Calculated properties

[PBEsol, Reuss's bound at 300 K] zinc-blende GaP [F-43m]: BR (300 K, PBEsol) = 83 GPa [measured: bulk modulus 89 GPa (cubic)]
[PBEsol, Reuss's bound at 300 K] filled skutterudite LaRu4As12 [Im-3, No. 204]: BR (300 K, PBEsol) = 134.4 GPa
[PBEsol, Reuss's bound at 300 K] Au1 Yb1 [Pm-3m, No. 221]: BR (300 K, PBEsol) = 71.4 GPa
[PBEsol, Reuss's bound at 300 K] Al2 Ni1 Y1 [Cmcm, No. 63]: BR (300 K, PBEsol) = 92.1 GPa
[PBEsol, Reuss's bound at 300 K] zincblende boron phosphide: BR (300 K, PBEsol) = 165 GPa [measured: bulk modulus 179 GPa (cubic zinc-blende, single crystal, 300 K, single-crystal synchrotron XRD in diamond anvil cell)]
[PBEsol, Reuss's bound at 300 K] Al5 B4 Mo4 Ni3 [Pmmm, No. 47]: BR (300 K, PBEsol) = 201 GPa
[PBEsol, Reuss's bound at 300 K] Hg1 Tb2 Tl3 [Cmmm, No. 65]: BR (300 K, PBEsol) = 56.1 GPa
[PBEsol, Reuss's bound at 300 K] TbPd2PtSi [P4mm]: BR (300 K, PBEsol) = 143.8 GPa
[PBEsol, Reuss's bound at 300 K] B1 Be1 Zr1 [I41md, No. 109]: BR (300 K, PBEsol) = 174 GPa
[PBEsol, Reuss's bound at 300 K] B4 Ta1 Ti1 [Immm, No. 71]: BR (300 K, PBEsol) = 282 GPa
[PBEsol, Reuss's bound at 300 K] CuZn3 [Pnma]: BR (300 K, PBEsol) = 102.2 GPa
[PBEsol, Reuss's bound at 300 K] N1 Ni1 Y1 [P42/mmc, No. 131]: BR (300 K, PBEsol) = 149.2 GPa